First-principles data

## ZrTiN (Cmmm), O_N center (next to 2 Ti and 4 Zr), 12.5% O-doped
GGA-PBE results
density of electronic states g(E) within roughly 0.4 eV on either side of the Fermi level: 0.557 states/eV per atom

## ordered Sn0.5Si0.25Ge0.25O2 (Immm)
GGA-PBEsol results
hole effective mass (harmonic mean over directions): 1.342 m_e
Voigt–Reuss–Hill shear modulus: 115.0 GPa
VRH Young's modulus: 294.8 GPa
highest Gamma-point phonon wavenumber of the calculated cell: 800.4 1/cm
mixing energy relative to SnSiO4 and SnGeO4 in the Cmmm structure: 2.640 meV atom⁻¹
Hill-averaged Poisson ratio: 0.281

## zinc-blende SiGe (F-43m)
LDA results
remark: doubtful: it includes the strain energy of another functional's geometry
ΔHf: 0.0 eV atom⁻¹

## NaCl-type CaSe, (110) face, 10.5-Å-thick slab
HSE results
calculated minimum direct band gap: 2.598 eV
experiment: bulk CaSe (NaCl type, Fm-3m): smallest direct gap = 4.9 eV (single crystal, 2 K, direct gap at X point)

## Fe5B2Si (I4/mcm)
LDA results
density of electronic states g(E) within roughly 0.4 eV on either side of the Fermi level: 1.071 states/eV per atom
spin polarisation of the electronic states near the Fermi level: -31.78 %
largest local magnetic moment (spin contribution): 1.497 Bohr magnetons

## NaCrSSe (R3m), (11-20) surface, 5.5 Å film
LDA results
workfunction: 4.0 eV

## LuN (Fm-3m), (110) surface, 10.1 Å film
HSE06+D3(BJ) results
calculated electronic band gap: 1.6 eV
experiment: bulk LuN (rock-salt, Fm-3m): band gap = 1.6 eV

## ordered In0.5Al0.5P0.25As0.75 (Pm)
GGA-PBEsol results
calculated largest gap near EF: 0.839 eV
calculated gap between the highest occupied and lowest unoccupied levels: 0.839 eV

## LiAlSn2O6 (R3), Li_Sn^0 center (site 1 of 2), 40-atom simulation cell, with respect to the elemental phases
r²SCAN results
remark: doubtful: it includes the strain energy of another functional's geometry
defect formation enthalpy ΔHf: 6.6 eV

## Cu2S, (001)-oriented film, ~8 Å thick, outermost Cu replaced by Ag
HSE results
conduction band minimum below the vacuum level: 2.7 eV

## NiCu2 (Immm), (100) face, 3.7-Å-thick slab
MEAM (force field) results
specific surface energy: 1.5 J/m^2

## SiO2 (Cc), (010) face, 8.8-Å-thick slab
PBE0@PBE results
calculated minimum direct band gap: 4.342 eV
experiment: bulk SiO2 (P42/mnm): optical gap = 8.75 eV (single crystal, 290 K, optical absorption threshold)

## CdZn2Te3 (P3m1), v_Te^0 center (next to 4 Zn), 24-atom simulation cell, with respect to the elemental phases
r²SCAN results
defect formation enthalpy ΔHf: 3.3 eV

## LiFeO2 (R-3m), (11-20) face, 5.6-Å-thick slab
GGA-PBEsol results
specific surface energy: 1.4 J/m^2

## O3-type NaCoO2, (11-20) face, 8.7-Å-thick slab
LDA results
workfunction: 3.7 eV

## In2GaSb3 (Cm), Se_Sb center (next to 2 Ga and 2 In), 1 out of 15
GGA-PBEsol results
calculated gap between the highest occupied and lowest unoccupied levels: 0.000 eV